Calculated properties

We ran EAM (force field) on full-Heusler TaFe2Al (biaxially strained by +0.8% in the (110) plane) and found that its volume is 14 Å³/atom.

We ran PBEsol+DMFT on alpha-Ti (space group P63/mmc) (-2% uniaxial strain along [0001]) and found that its largest lasting moment of a d shell in the paramagnet is 0.125 μB, its largest instantaneous moment of a d shell is 1.675 μB and its mass enhancement of the quasiparticles is 1.202.

We ran MACE-MPA-0 (machine-learned potential) on In2Ti2O7 (space group C2/m) (-3% biaxial strain in (001), no Poisson relaxation) and found that its energy relative to the unstrained cell is 25.08 meV/atom and its mean in-plane stress, positive in tension is -10.02 GPa.

We ran r2SCAN+D3(BJ) on titanium trisulphide (TiS3) (space group Cmcm) (biaxially strained by +0.75% in the (010) plane) and found that its energy relative to the unstrained cell is 1.040 meV/atom and its mean in-plane stress, positive in tension is 1.173 GPa.

We ran HSE06 on CoMnO3 (space group R3) (using the CoNbO3 cell parameters) and found that its largest spin moment on one atom is 3.009 μB.

We ran PBEsol on NaVCl6 (space group R-3) (remark: doubtful) and found that its mean electron mass is 3.13 m_e.

We ran PET-OMat-S (machine-learned potential) on Sr9PN5 (space group Cm) and found that its transverse speed of sound in a polycrystal is 2.079 km/s and its elastic Debye temperature is 239.8 K.

We ran LDA on GaAlSeS (space group P3m1) (remark: without LO-TO splitting) and found that its top optical phonon is 439 cm-1.

When Ge5SnS5Te (space group P3m1) (-3.6% biaxial strain in the (0001) plane, other dimensions held) is calculated with rMS-RPBEl, the theoretical band gap is 0.0 eV.

When γ′-trinickel aluminide (space group Pm-3m) (uniaxial ε_[001] = +2%, ε⊥ = 0) is calculated with r2SCAN, the density of states within about 0.2 eV of the Fermi level is 0.567 states/eV per atom, the mean Fermi velocity is 3.097 10⁵ m/s, the spin polarisation near the Fermi level is -62.48 %, the largest spin moment on one atom is 0.355 μB, the energy relative to the unstrained cell is 3.682 meV/atom and the uniaxial stress, positive in tension is 5.266 GPa. Experiment gives unstrained Ni3Al (cubic Cu3Au type (L1_2), Pm-3m) an ordered moment of 0.075 μB (for Ni, magnetisation).

When NiPt2Cu (space group Pmmm) is calculated with r2SCAN, the energy of formation is -0.1 eV/atom.

We ran PBEsol on Ta5Ni2 (space group I4/mmm) and found that its bulk modulus is 216 GPa.